{"formula": "HPO2F2", "sg": "Cmc21, No. 36", "xc": "rev-vdW-DF2", "D_calc [g cm⁻³]": 1.59, "signed distance to the hull of all other phases (positive above) [meV per atom]": 0}
{"formula": "cubic GeSe", "xc": "r2SCAN", "average volume per atom [Å3/atom]": 22.2, "experiment": "GeSe (Pnma): volume = 22.91 Å³/atom (diffraction)"}
{"formula": "Li13Pd3", "sg": "P4/nmm, No. 129", "xc": "r2SCAN", "D_calc [g cm⁻³]": 2.66, "signed distance to the hull of all other phases (positive above) [meV per atom]": 10, "cohesive energy Ec [eV/atom]": 2.25, "total density of states (TDOS) at EF [per eV per atom]": 0.33}
{"formula": "GdTaO4", "sg": "P2/c", "xc": "r2SCAN+rVV10", "net magnetic moment μ [Bohr magnetons per atom]": 0.00, "experiment": "GdTaO4 (C2/c): saturation moment per atom = 1.147 μB (powder, saturating magnetisation at 2 K and 9 T)"}
{"formula": "Na2AuH3", "sg": "Immm, No. 71", "xc": "r2SCAN", "net magnetic moment μ [Bohr magnetons per atom]": 0.00}
{"formula": "(C4H4N2)(Br2)", "sg": "C2/m, No. 12", "xc": "r2SCAN+D4", "formation energy [eV/atom]": 0.03}
{"formula": "CoTiO2(OH)3", "sg": "P1, No. 1", "case": "compare: mixture", "xc": "PBE against the same mixture", "formation energy from competing phases (GGA-PBE) [meV per atom]": 49}
{"formula": "Rb2AgCrCl6", "sg": "P-3m1, No. 164", "xc": "r2SCAN+rVV10", "formation energy [eV/atom]": -1.72}